First-principles data

According to r²SCANh, CaPbZrTiO₆ in P2₁ has a calculated minimum direct energy gap of 3.97 eV and a crystal density of 6.24 g cm⁻³.
At the r²SCAN+U level, triclinic iron(III) vanadate in P-1 (remark: without scattering by spins) shows an a-axis lattice thermal conductivity κ_lat at room temperature (r2SCAN+U, phonon BTE) of 3.58 W/m-K, a b-axis κL at room temperature from the phonon BTE with r2SCAN+U of 3.50 W/m-K, a phonon thermal conductivity in the c direction at room temperature from the BTE with r2SCAN+U force constants of 3.26 W/m-K, a largest principal value of the r2SCAN+U BTE lattice thermal conductivity tensor at room temperature of 3.74 W/m-K and a directionally averaged isotopically pure lattice thermal conductivity κ_lat at room temperature from the Boltzmann transport equation with r²SCAN+U of 3.47 W/m-K.
At the r²SCAN+rVV10 level, half-Heusler LiMgP in F-43m shows a crystal density of 1.94 g cm⁻³, an energy relative to the most stable decomposition products of -91 meV atom⁻¹ and an atomization energy per atom of 3.22 eV per atom.
At the DFT (r2SCAN) level, GaV(BO₃)₂ in R-3 shows a formation enthalpy of -2.49 eV per atom.
According to DFT (r2SCAN), Mo₃Pd₄ in R-3 has a magnetic moment per atom of 0.00 μB/atom.
At the r²SCAN+rVV10 level, RaSnS₃ in P6₃/mmc shows a magnetic moment per atom of 0.00 μB/atom.
At the DFT (r2SCAN) level, RbKBaYSe3I in P21/m shows a magnetic moment per atom of 0.00 μB/atom.
At the DFT (r2SCAN) level, BaBi₃O₄SeI in Pm shows a calculated minimum direct energy gap of 2.09 eV.
According to r²SCAN+rVV10, Sr₃BiN in P6₃/mmc (temperature: 300) has a maximum directional lattice thermal conductivity at room temperature from the Boltzmann transport equation with r2SCAN of 1.61 W/m-K, a mean κ_lat at room temperature with no phonon–isotope scattering (r2SCAN phonon BTE) of 1.50 W/m-K, a four-phonon scattering rate of heat-carrying phonons normalized to their total rate at room temperature (Boltzmann equation, r2SCAN functional) of 14.3 %, a κ-weighted median phonon MFP (r2SCAN, BTE, 300 K) of 14.3 nm, an aa component of the lattice thermal conductivity tensor at room temperature (BTE with r2SCAN force constants) of 1.45 W/m-K and a b-axis lattice thermal conductivity at room temperature from the Boltzmann transport equation with r2SCAN of 1.45 W/m-K.
At the DFT (r2SCAN) level, BaSr₃Pd₂O₆ in Pmm2 shows a magnetic moment per atom of 0.00 μB/atom.
At the the Boltzmann equation for a metal (on r²SCAN's electron-phonon coupling, with PBEsol's spin-orbit correction) level, Pt₃Zn₂Ga in P4/mmm (spin-orbit: if heavy) shows a phonon-limited electrical resistivity at room temperature (r2SCAN, including any spin-orbit correction) of 6.86 uOhm cm, an intrinsic (phonon-limited) resistivity along the easy transport direction at room temperature of 5.67 uOhm cm, a maximum-to-minimum directional resistivity ratio of 1.35, a r2SCAN electron mean free path at room temperature, including any spin-orbit correction of 22.1 nm, a Drude relaxation time at room temperature (r2SCAN, with any spin-orbit correction) of 15.7 fs and an electrical resistivity of a square nanowire 8 nm wide at room temperature (r2SCAN, with any SOC correction) of 20.2 uOhm cm.
At the hybrid DFT (HSE06) level, InGaTeO₆ in P4₂nm shows a volume per atom of 11.3 A^3/atom.
At the r²SCAN+rVV10 level, Cs2In2O3 in Pnc2 shows a modulus of rigidity of 21 GPa and an E of 56 GPa.
As measured, Al0.75Ga0.25N (alloy, wurtzite, P63mc) has a band gap of 5.25 eV (film, 300 K, deep-UV photoluminescence). As measured, GaAl3N4 (alloy, P63mc) has a band gap of 5.2 eV (film, doped, 295 K, photoluminescence). According to hybrid DFT (HSE06), GaAl₃N₄ in R3m has a calculated minimum direct energy gap of 4.45 eV and a calculated Eg (with SOC) of 4.16 eV.
At the DFT (r2SCAN) level, Pd₂H₃ in Fdd2 shows a crystal density of 8.67 g cm⁻³, an energy relative to the most stable decomposition products of 78 meV atom⁻¹, an atomization energy per atom of 3.05 eV per atom and a N(EF) of 0.20 per eV per atom.
At the DFT (r2SCAN) level, Fe₃Co₂NiSi₂ in P-4m2 shows a B0 of 205 GPa.
At the hybrid DFT (HSE06) level, SrB₂O₄ (strontium metaborate) in P2₁/c shows a calculated minimum direct energy gap of 8.09 eV.
According to HSE06, on the structure from r²SCAN+U, Na₃SrFe₂(PO₄)₃ in C2/c has an ε_inf of 2.69.
According to Boltzmann equation in PET-MAD, on a structure that the potential relaxed and DFT didn't, Cd₂Ga₄SnGeP₈ in P-42m (temperature: 300) has an average lattice thermal conductivity at room temperature from the Boltzmann transport equation with a machine-learned potential of 20.48 W/m-K, a largest eigenvalue of the κl tensor at room temperature (MLIP + BTE) of 21.62 W/m-K, a phonon thermal conductivity κph in the direction where it is lowest, from the Boltzmann equation with an ML potential at room temperature of 18.20 W/m-K, a ratio of maximum to minimum directional lattice thermal conductivity at room temperature from the Boltzmann transport equation with a machine learning interatomic potential of 1.19, a mean lattice contribution to the thermal conductivity at room temperature with all elements monoisotopic (Boltzmann equation, machine-learnt potential) of 22.95 W/m-K and a mean relative phonon linewidth at room temperature (BTE, machine-learning potential) of 0.45 %.
According to hybrid DFT (HSE06), KNaNi₂O₄ in P1 has a calculated band gap Eg of 3.14 eV.
At the hybrid DFT (HSE06) level, Cs₃CdGaS₄ in P2₁2₁2₁ shows a calculated minimum direct energy gap of 3.55 eV, a crystal density of 3.73 g cm⁻³ and an energy relative to the most stable decomposition products of -8 meV atom⁻¹.
At the DFT (r2SCAN) level, a (411)-oriented surface of Mg₅Ga₃ in I4/mcm shows an electron work function of 3.70 eV.
At the DFT (r2SCAN) level, a (0001)-oriented surface of Mg₂Hg in P6₂22 shows an electron work function of 3.87 eV.
According to r²SCAN, for the best-conducting or the mean polarisation, AcTiO₃ in Pnma (wavelength: 633, thickness: 10) has a lowest plasmon energy (best-conducting or mean polarization) of 1.49 eV.
At the hybrid DFT (HSE06) level, SO₂ (sulfur(IV) oxide) in Aea2 shows a calculated band gap Eg of 4.06 eV.
At the r²SCAN+rVV10 level, Bi₂OF₃ in Pn-3m shows a crystal density of 8.56 g cm⁻³, an energy relative to the most stable decomposition products of 414 meV atom⁻¹, an atomization energy per atom of 3.56 eV per atom and a N(EF) of 0.34 per eV per atom.
According to DFT (r2SCAN), Li₆CuH₈ in Fm-3m has a magnetic moment per atom of 0.00 μB/atom.
According to Boltzmann equation in r²SCAN+U, GaMoO₄ in I4₁md has a relative contribution of phonon coherences to the lattice thermal conductivity at room temperature (BTE, r2SCAN+U) of 4.19 % and an average frequency-normalised phonon broadening at room temperature at the r2SCAN+U level of 1.7 %.
At the derived from AMSET without the carriers' screening of phonons (r²SCAN's bands fitted to HSE06's, with spin-orbit coupling), and from the phonons' Boltzmann equation (r²SCAN) level, MoSI in F-43m (temperature: 300) shows a figure of merit zT at 900 K and optimal electron doping, with κl scaled from its 300 K value of 1.16.
At the DFT (r2SCAN) level, Cs₂PbGe in I4₁/a shows a maximum directional lattice thermal conductivity at room temperature from the Boltzmann transport equation with r2SCAN of 0.21 W/m-K.
According to AMSET without the carriers' screening of phonons (r²SCAN's bands fitted to HSE06's, with spin-orbit coupling), LuAu3O6 in C2/m (temperature: 900, bands: hse06, carriers: electrons, doping: 19) has a μe (AMSET, 900 K) of 1 cm2/V·s, an AMSET electron mobility along the second-best axis at 900 K of 1 cm2/V·s, a relative contribution of polar optical phonons to electron scattering in the pure crystal at 900 K of 92 %, a 1/τ_POP (electrons, pure crystal, 900 K) of 828.3 per ps, an AMSET-calculated mobility at 900 K for an electron concentration of 10¹⁹ cm⁻³ of 1 cm2/V·s and an electrical conductivity at an electron concentration of 10¹⁹ cm⁻³ and 900 K (AMSET) of 2 S/cm.
According to r²SCAN+U, RaCr2VO6 in Cmc21 has a volume per atom of 14.5 A^3/atom.